{"compound": "Pd3Cu2Ge", "space_group": "Cmmm", "system": "-1% uniaxial strain along [010]", "method": "GGA-PBEsol", "volume [Å³/atom]": 13.4}
{"compound": "BiGaO2S", "space_group": "P4mm", "method": "AFQMC", "cohesive energy [eV/atom]": 4.185}
{"compound": "Nb₃HfCN₃", "space_group": "Pm-3m, no. 221", "method": "DFT-LDA", "density of states within about 0.2 eV of the Fermi level [states/eV per atom]": 0.442}
{"compound": "anti-ThCr2Si2-type Er2BiO2", "space_group": "I4/mmm", "method": "GGA-PBEsol", "lattice constant a [Å]": 3.788, "lattice constant c [Å]": 13.89, "density [g/cm³]": 9.591, "mean distance to the nearest neighbour [Å]": 2.470, "expt.": "a = 3.845 Å (powder)"}
{"compound": "HfRaO₃", "space_group": "Pm-3m, no. 221", "method": "OFR2", "formation energy [eV/atom]": -3.46}
{"compound": "In₃BAs₃Sb", "space_group": "Pmm2, no. 25", "method": "r²SCAN", "remark": "without LO-TO splitting", "highest zone-center phonon [cm-1]": 540}
{"compound": "Pt₂MgSi₂", "space_group": "C2/m, no. 12", "method": "r²SCAN", "electron-phonon coupling constant λ": 0.433, "electrons' mean free path at 300 K [nm]": 8.068}
{"compound": "TiSi₂C₃", "space_group": "P3m1, no. 156", "method": "SCAN", "remark": "doubtful", "electron effective mass [m_e]": 1.14}
{"compound": "PbTi₂Zr₂Sb", "space_group": "I4mm, no. 107", "method": "GGA-PBEsol", "calculated band gap [eV]": 0.00}
{"compound": "ZnTe", "space_group": "Pmmn, no. 59", "method": "DD-RSH-CAM", "calculated smallest direct gap [eV]": 2.463, "expt.": "ZnTe (F-43m): band gap = 2.26 eV (bulk)"}
{"compound": "PtZr₂S₃Se₃", "space_group": "P3m1, no. 156", "method": "SevenNet-l3i5+D3(BJ) (machine-learned potential)", "volume [Å³/atom]": 21.5}
{"compound": "NiPtSi₄", "space_group": "R-3m, no. 166", "method": "HSE", "calculated band gap [eV]": 0.00}